Computed values

Within rev-vdW-DF2, NbSiC2 [R3m] is found to have a V/N of 12.7 Å³ per atom. Zr₅MnSb₃ [No. 193] (spins antiparallel between neighbouring (0001) planes) was studied in r2SCAN, where its net magnetization equals 0.00 Bohr magnetons per atom. Within PBEsol, Rb₂MnCl₆ [No. 225] (parallel spin alignment) is found to have a net magnetization of 0.33 Bohr magnetons per atom. CaSrTi₂O₆ [No. 121] (pressurized to 4 GPa) was studied in rigid-ion Morse (force field), where its V/N equals 11.4 Å³ per atom. Within r²SCAN+D3(BJ), C8H8Br4 [P21/c] (+1.5% biaxial strain in the (001) plane) is found to have a theoretical VBM–CBM gap of 3.50 eV. Within rev-vdW-DF2, SiSeS [P-4m2] is found to have a Hill-averaged shear modulus GH of 17.86 GPa, a Young's modulus (Voigt–Reuss–Hill average) of 45.52 GPa, an elastic stiffness coefficient c11 of 154.5 GPa, an elastic stiffness coefficient c12 of -4.42 GPa and an elastic stiffness coefficient c13 of 11.72 GPa. Within LAK, La5As4Sb [I4/mmm] (remark: doubtful: it includes the strain energy of another functional's geometry) is found to have an E_f of -1.66 eV per atom. Within r2SCAN, Pb₂SnSi₃C₆ [No. 1] is found to have a V/N of 14.0 Å³ per atom. Within TASK, MgCN₂ [No. 194] is found to have a hole effective mass (harmonic mean over directions) of 1.297 m₀. Cr3PtN [P-4m2] was studied in HSE12, where its net magnetization equals 0.00 Bohr magnetons per atom. W₄Mo₃ [No. 139] (ε = +2% along [110], all other strain components zero) was studied in PBEsol, where its energy difference ΔE with respect to the unstrained lattice equals 9.217 meV per atom and its tension-positive uniaxial stress equals 9.533 GPa. Within LAK, CaMgNiGa2 [P4/mmm] (at 6 GPa) is found to have a DOS near EF (about ±0.2 eV) of 0.426 states/eV per atom. Within PBEsol+DMFT, W₂VSnSe₈ [No. 156] is found to have a largest long-lived d-shell local moment in the paramagnetic state of 0.931 μ_B, a maximum instantaneous local moment of a d shell of 2.035 μ_B and a mass enhancement factor of 1.579. CaPtPd₂ [No. 123] was studied in r2SCAN, where its Debye temperature derived from elastic moduli equals 266.8 K. Within PBEsol, FeCo₄In₅ [No. 123] is found to have an E_f of 0.13 eV per atom. Within QSGW, BaAl2ZrO6 [R32] is found to have a theoretical minimum direct band gap of 5.857 eV. BaSrLa₂N₂O₂ [No. 160] (R3m ordered phase, 30% dissimilar pairs) was studied in BEEF-vdW (remark: doubtful: it includes the strain energy of another functional's geometry), where its ΔE relative to the R3m ordered structure (40% unlike pairs) equals 48.95 meV per atom. Within PET-OMat-S+D3(BJ) (machine-learned potential), Na4Y2ScInS8 [C2/m] is found to have a V/N of 21.0 Å³ per atom. Within PBEsol, Au₄BSi [No. 12] (lattice fixed to that of Pt₄BSi) is found to have a DOS near EF (about ±0.2 eV) of 0.344 states/eV per atom. Within r²SCAN+rVV10, Zr₂VCu₃ [No. 123] is found to have a theoretical VBM–CBM gap of 0.00 eV. Within PET-OMat-S (machine-learned potential), Ag₂CuAl₉ [No. 12] is found to have a lowest optical phonon frequency at Γ (imaginary shown as negative) of 38.76 1/cm. Within PBEsol, Nb₂V₃Fe [No. 166] is found to have a DOS near EF (about ±0.2 eV) of 0.943 states/eV per atom. Within HSE06, Co5Ni3Fe2 [Amm2] is found to have a DOS near EF (about ±0.2 eV) of 0.336 states/eV per atom, a spin polarisation near the Fermi level of -32.48 % and a largest atomic spin magnetic moment of 3.224 μ_B. Within r²SCAN-L, Sr3V2O8 [R-3m] (-1.5% biaxial strain in the (0001) plane) is found to have a theoretical VBM–CBM gap of 3.86 eV. In the lab, unstrained Sr3V2O8 (R-3m) shows an optical gap of 3.75 eV (powder, diffuse reflectance edge).